First-principles data

BaSrHfTiO$_6$ in F-43m, #216 | PBE | lattice parameter a 8.155 Å
4H-SnS$_2$ in P6$_3$mc, #186, 2D form, 2 monolayers | PBEsol+D3 (remark: doubtful) | VBM depth below vacuum 6.55 eV [experiment: SnS2 (P-3m1): ionisation energy = 6.54 eV]
CoNiSi4 in R-3m, (11-20) surface, 7.5 Å film | rev-vdW-DF2 | electronic density of states near the Fermi level (within about 0.2 eV) 0.389 states/eV per atom
MnFeGe$_2$ in P2$_1$, #4, (100) surface plane, 4.6-Å-thick slab | LDA | calculated bandgap 0.00 eV
ZrTiO4 in P2/c, neutral Ti vacancy, 36-atom cell | PBEsol | mean radial shift ⟨Δr⟩ of the defect's first neighbours (negative if inward) 0.210 Å | maximum displacement of a host atom from its unrelaxed position 0.631 Å
Li$_4$SiO$_4$ in P-1, #2, neutral O monovacancy (site 3 of 4), supercell size: 54 atoms | HSE06+D3(BJ) | calculated width of the largest electronic gap close to E$_F$ 4.206 eV | calculated occupied-unoccupied gap 4.206 eV
GaInSb$_2$ in P3m1, #156, substitutional Si on the Ga site, 11.1% Si doping | PBE | electronic density of states near the Fermi level (within about 0.4 eV) 0.119 states/eV per atom
C40 TaSi$_2$ | PBEsol | lattice parameter a 4.765 Å | lattice constant c 6.555 Å | density ρ 9.165 g/cc | mean nearest-neighbor separation 2.566 Å | average nearest-neighbor distance around Si (CN = 14) 2.839 Å [experiment: a = 4.77, c = 6.55 Å, density = 9.1 g/cm³ (ceramic, 298 K)]